cubic BP | revPBE+D3 | volume per atom 11.6 Å³ per atom [expt.: volume = 11.68 Å³/atom (diffraction)]
NbWO4 (space group Cm), sheet, 2 layers | PBE+D3(BJ) | work function 7.20 eV
C54-TiSi2, (010) surface plane, 4.1 Å thick layer | DFT (PBEsol) | work function 4.49 eV [expt.: TiSi2 (Fddd): work function = 4.53 eV (photoemission in ultrahigh vacuum)]
WMoN2 (space group P3m1), neutral B interstitial, 32-atom cell | DFT (PBE) | maximum host-atom displacement Δr_max 0.227 Å
orthorhombic P (space group Cmce) | PBE+D3(BJ) | electronic density of states near the Fermi level (within about 0.4 eV) 0.074 states/eV per atom
Ba10InAl10Bi (space group Pmm2) | DFT (r2SCAN) | lattice parameter a 6.074 Å | lattice parameter b 11.28 Å | unit-cell parameter c 10.55 Å
rhombohedral ordered YSc0.5Al0.5N2 (space group R-3m), neutral yttrium vacancy, simulation box of 32 atoms | DFT (PBE) | average outward breathing displacement of the defect's nearest neighbours 0.119 Å | maximum host-atom displacement Δr_max 0.160 Å
Ga2AlNP2, (010) film, about 7 Å thick (on the ordered crystal's own axes), with Sb for the outermost P | HSE06@PBE | EA 3.39 eV
ilmenite-type LiAsO3 | DFT (PBE) | static εr 11.2
rhombohedral ordered Hf0.5Zr0.5Se2 (space group R-3m), (11-20) surface plane, 9.9 Å thick layer | DFT (r2SCAN) (remark: doubtful: the gap is so narrow that the bands may be crossed or inverted) | calculated energy band gap 0.08 eV
MnP-type CrP (space group Pnma), (001) surface, 5.9 Å film | DFT (PBEsol) (remark: doubtful) | work function 4.88 eV
tetragonal MoGeSi (space group I4mm), (100) surface plane, 8.1 Å thick layer | DFT (PBE) (remark: doubtful: it includes the strain energy of another functional's geometry) | specific surface energy 2.23 J/m2
orthorhombic In2Ga2As3N (space group Fmm2) | SevenNet-0 (machine-learned potential) | formation energy -0.10 eV atom⁻¹
2H-SnS2 (space group P-3m1) | hybrid DFT (HSE06) | calculated energy band gap 2.32 eV [expt.: band gap = 2.31 eV]
NbC (space group F-43m), (110) surface, 6.8 Å film | DFT (PBEsol) | work function 3.98 eV [expt.: NbC (Fm-3m): work function = 4.02 eV (298 K)]
orthorhombic Li3AsO4 (space group Pmn21), neutral oxygen vacancy (site 3 of 3), simulation box of 32 atoms | HSE06@PBE | calculated largest spacing between adjacent energy levels near the Fermi level 5.072 eV | calculated E_LUMO − E_HOMO 5.072 eV